Computed values

* B2NSb, sheet, +1.5% biaxial strain in its plane: DFT (r2SCAN) calculated smallest direct gap 0.418 eV
* Be2S7Zn5 in R3m, #160: Hartree-Fock calculated smallest direct gap 10.64 eV
* Rh2O3(II)-type In2O3, under +2.4% shear between [001] and [010]: HSE06@PBE calculated smallest direct gap 2.397 eV; vs lab value: unstrained In2O3 (Ia-3): optical gap = 3.7 eV
* BCdCl2O3RbZn in R3, #146, pressurized to 0.5 GPa: hybrid DFT (HSE06) calculated smallest direct gap 5.348 eV
* Hg3Mg2S7Zn2 in R3m, #160: BLYP calculated smallest direct gap 0.649 eV
* Al4Ge4STe3 in Pm, #6, constrained to the Ga4Ge4Te3S lattice: GW (G0W0@r²SCAN) calculated smallest direct gap 1.456 eV
* O4Rb3Tc in I-42m, #121, -2% uniaxial strain parallel to [100]: WC calculated smallest direct gap 1.031 eV
* C2CdMgN4 in R-3m, #166: hybrid DFT (HSE06) calculated smallest direct gap 4.436 eV, hole mass (harmonic mean over directions) 1.137 m_e
* NbO7Y3 in Cmcm, #63: hybrid DFT (HSE06) calculated smallest direct gap 4.439 eV, hole mass (harmonic mean over directions) 1.903 m_e
* Br2CsH in I4/mcm, #140: SG4 calculated smallest direct gap 4.682 eV
* BiHgNaSr in F-43m, #216, biaxially strained by -4.5% in the (001) plane: PBEsol+D3(BJ) (remark: doubtful: the gap is so narrow that the bands may be crossed or inverted) calculated smallest direct gap 0.190 eV
* AlBGa3N5 in R3m, #160: hybrid DFT (HSE06) calculated smallest direct gap 3.787 eV, hole mass (harmonic mean over directions) 0.577 m_e
* cubic RbCdF3 in Pm-3m: GW (G0W0@r²SCAN) calculated smallest direct gap 8.094 eV, median energy of the optical transitions 17.99 eV
* CCsFO3Sr in P-6m2, #187, biaxially strained by -1% in the (11-20) plane: DD-PBE0 calculated smallest direct gap 8.184 eV
* Nb2O5 in P-1, #2: LMBJ calculated smallest direct gap 4.026 eV; vs lab value: Nb2O5 (orthorhombic T-phase, Pbam): band gap = 3.42 eV (powder, UV-vis spectroscopy)
* CaO3Sb in R-3, #148, under +1.5% shear between [11-20] and [0001]: DFT (r2SCAN) calculated smallest direct gap 2.361 eV
* BiCa2CdP in Cmc21, #36, -1.5% uniaxial strain parallel to [100]: GW (G0W0@r²SCAN) calculated smallest direct gap 0.947 eV
* Ba3O9Sc4 in R3, #146, constrained to the Sr3Sc4O9 lattice: hybrid DFT (HSE06) calculated smallest direct gap 5.365 eV
* As2Ga5N3 in C2, #5: r²SCAN+D3(BJ)-ATM+SOC calculated smallest direct gap 0.980 eV
* Se4TeZr in C2/m, #12: MS2 calculated smallest direct gap 0.638 eV
* cinnabar-type HgSe, under +1.2% shear between [11-20] and [1-100]: r²SCAN+D3(BJ) (remark: doubtful: two programs disagree under rev-vdW-DF2) calculated smallest direct gap 1.083 eV; vs lab value: unstrained HgSe (F-43m): band gap = 0.0 eV (zero-gap material)
* C5H9NO6S in P-1, #2, +3% strain along [001], no Poisson relaxation: DD-r²SCANH calculated smallest direct gap 7.095 eV
* AsBeNa in P63/mmc, #194, +2% biaxial (10-10) strain at constant perpendicular cell length: MVS calculated smallest direct gap 2.347 eV
* HfO2Se2Zr in Pmm2, #25: GW (G0W0@PBE) calculated smallest direct gap 1.622 eV
* C6H4BCl3N2Se in C2/m, #12, pressurized to 3 GPa: HSE06+D3(BJ) calculated smallest direct gap 2.171 eV
* O2Si in P212121, #19, +2% biaxial (010) strain at constant perpendicular cell length: DFT (r2SCAN) calculated smallest direct gap 6.262 eV; vs lab value: unstrained O2Si (P42/mnm): optical gap = 8.75 eV (single crystal, 290 K, optical absorption threshold)
* Cd3KLiO4 in Cm, #8, constrained to the KLiZn3O4 lattice: PBEsol+D3 calculated smallest direct gap 0.773 eV
* InN3W in Pmc21, #26: r²SCANh calculated smallest direct gap 1.939 eV, median energy of the optical transitions 4.752 eV
* C10H8ClP3 in P-1, #2: r²SCAN+D3(BJ) calculated smallest direct gap 2.019 eV
* 1T-HfS2: r²SCAN+rVV10 calculated smallest direct gap 2.208 eV
* Rb2SnTe4Zn in I-42m, #121, constrained to the Rb2CdSnTe4 lattice: hybrid DFT (HSE06) calculated smallest direct gap 1.932 eV
* Ca3Po4Sr in Pm-3m, #221, biaxially strained by +0.5% in the (110) plane: DFT (r2SCAN) calculated smallest direct gap 1.852 eV